compound  symmetry  case  theory  V/N [A^3/atom]  experiment
SrPt2B2  Fddd  -  r²SCAN  16.1  -
Hg2RhAl3  R-3m  at 10 GPa  r²SCAN  16.1  -
CdZn4Se4Te  R3m, rhombohedral  -1% biaxial strain in the (0001) plane  r²SCAN  24.6  -
Mg2SnZn2Te5  I-4m2, tetragonal  -  PET-MAD-S 1.6 (machine-learned potential)  33.7  -
silver thioarsenate  Pmn21, orthorhombic  -  HSE  23.0  volume = 22.33 Å³/atom (diffraction)
Mg3Cd2ZnSe6  P3m1  -  SG4  26.2  -
Ni2CoAl5  Imm2, orthorhombic  -  GGA-PBEsol  12.6  -
Ca2PdAu3In2  P3m1  -  HSE  22.1  -
TiNbAl6  Cmme  -  r2SCAN-L  15.6  -
ordered PtSe0.125S0.875  P1, triclinic  -0.8% uniaxial strain along [010]  GFN1-xTB (tight binding)  18.0  -
BeCu2ZrS4  Ama2, orthorhombic  -  GGA-PBEsol  17.2  -
BiInTe3  R3m  -  rVV10  34.4  -